isotropic Eliashberg theory in r2SCAN run on cubic Ni₅Be₄Si₄ (space group P-43m) finished: superconducting T_c within the isotropic approximation to Eliashberg theory = 6.2 K
isotropic Eliashberg theory in r2SCAN run on tetragonal Zn₃InO₄ (space group I-42m), spin-orbit: if heavy finished: superconducting T_c within the isotropic approximation to Eliashberg theory = 1.3 K
isotropic Eliashberg theory in r2SCAN run on cubic Tm₄S₃ (space group Pm-3m) finished: superconducting T_c within the isotropic approximation to Eliashberg theory = 1.2 K
Eliashberg theory (on r2SCAN's linear response, with PBEsol's spin-orbit correction) run on trigonal TiTaVC₃ (space group P3m1), spin-orbit: if heavy finished: superconducting T_c within the isotropic approximation to Eliashberg theory = 8.3 K, anisotropic Migdal–Eliashberg critical temperature T_c (r²SCAN, SOC-corrected where applicable) = 8.0 K, total EPC strength = 0.72, α²F-weighted log-average phonon energy from r2SCAN, including any correction for SOC = 27.9 meV, Sommerfeld constant from r2SCAN with any spin-orbit coupling correction included = 7.41 mJ/(mol K²), London penetration depth λ_L in the clean limit = 57 nm
isotropic Eliashberg theory in r2SCAN run on rhombohedral TaNb₆Al (space group R-3m) finished: superconducting T_c within the isotropic approximation to Eliashberg theory = 9.8 K
isotropic Eliashberg theory in r2SCAN run on Mn5Si3-type Zr5Si3 (space group P63/mcm) finished: superconducting T_c within the isotropic approximation to Eliashberg theory = 0.0 K
isotropic Eliashberg theory in r2SCAN run on orthorhombic Er₄Pt₃Ga (space group Pmm2) finished: superconducting T_c within the isotropic approximation to Eliashberg theory = 0.3 K
isotropic Eliashberg theory in r2SCAN run on Ti3Al2O (space group P4132) finished: superconducting T_c within the isotropic approximation to Eliashberg theory = 0.0 K
isotropic Eliashberg theory in r2SCAN run on TmTa3B8 (space group P6/mmm) finished: superconducting T_c within the isotropic approximation to Eliashberg theory = 0.9 K
isotropic Eliashberg theory in r2SCAN run on ZrNb2C3 (space group Immm) finished: superconducting T_c within the isotropic approximation to Eliashberg theory = 9.2 K
isotropic Eliashberg theory in r2SCAN run on C14 Laves phase ScTc2 (space group P63/mmc), spin-orbit: if heavy finished: superconducting T_c within the isotropic approximation to Eliashberg theory = 18.4 K; vs measured: superconducting temperature = 10.9 K
isotropic Eliashberg theory in PBEsol run on monoclinic In₃S₄ (space group C2/m) finished: superconducting T_c within the isotropic approximation to Eliashberg theory = 0.7 K
isotropic Eliashberg theory in r2SCAN run on HoRuAsO (space group P4/nmm) finished: superconducting T_c within the isotropic approximation to Eliashberg theory = 0.0 K
isotropic Eliashberg theory in r2SCAN run on TiNb6MoC8 (space group Fm-3m), spin-orbit: if heavy finished: superconducting T_c within the isotropic approximation to Eliashberg theory = 11.4 K
isotropic Eliashberg theory in r2SCAN run on hexagonal CaC₆ (space group P6₃/mmc), spin-orbit: if heavy finished: superconducting T_c within the isotropic approximation to Eliashberg theory = 13.8 K; vs measured: CaC6 (R-3m): superconducting temperature = 11.5 K
isotropic Eliashberg theory in r2SCAN run on hexagonal ScBeSi (space group P6₃/mmc), spin-orbit: if heavy finished: superconducting T_c within the isotropic approximation to Eliashberg theory = 0.0 K
isotropic Eliashberg theory in r2SCAN run on cubic Ni₂ZnGe (space group Fm-3m), spin-orbit: if heavy finished: superconducting T_c within the isotropic approximation to Eliashberg theory = 1.8 K
isotropic Eliashberg theory in r2SCAN run on CsCl-type LaIn (space group Pm-3m), spin-orbit: if heavy finished: superconducting T_c within the isotropic approximation to Eliashberg theory = 0.0 K
isotropic Eliashberg theory in r2SCAN run on tetragonal ZrNbCN (space group P4/mmm), spin-orbit: if heavy finished: superconducting T_c within the isotropic approximation to Eliashberg theory = 12.7 K
Eliashberg theory (on r2SCAN's linear response, with PBEsol's spin-orbit correction) run on HfTiN2 (space group P4/mmm), spin-orbit: if heavy finished: superconducting T_c within the isotropic approximation to Eliashberg theory = 15.9 K, anisotropic Migdal–Eliashberg critical temperature T_c (r²SCAN, SOC-corrected where applicable) = 17.7 K, total EPC strength = 1.03, α²F-weighted log-average phonon energy from r2SCAN, including any correction for SOC = 22.9 meV, Sommerfeld constant from r2SCAN with any spin-orbit coupling correction included = 7.71 mJ/(mol K²), clean-limit λ_L (r2SCAN, SOC-corrected where applicable) = 36 nm
isotropic Eliashberg theory in PBEsol run on rhombohedral Nb₄C₃N (space group R-3m) finished: superconducting T_c within the isotropic approximation to Eliashberg theory = 16.3 K
isotropic Eliashberg theory in r2SCAN run on hexagonal Nb₂InN (space group P6₃/mmc), spin-orbit: if heavy finished: superconducting T_c within the isotropic approximation to Eliashberg theory = 10.7 K
isotropic Eliashberg theory in r2SCAN run on hexagonal NbRuSi (space group P-62m) finished: superconducting T_c within the isotropic approximation to Eliashberg theory = 14.9 K; vs measured: NbRuSi (TiFeSi type, oI36, Ima2): superconducting temperature = 2.65 K
isotropic Eliashberg theory in PBEsol run on hexagonal NbC₈ (space group P6/mmm) finished: superconducting T_c within the isotropic approximation to Eliashberg theory = 2.2 K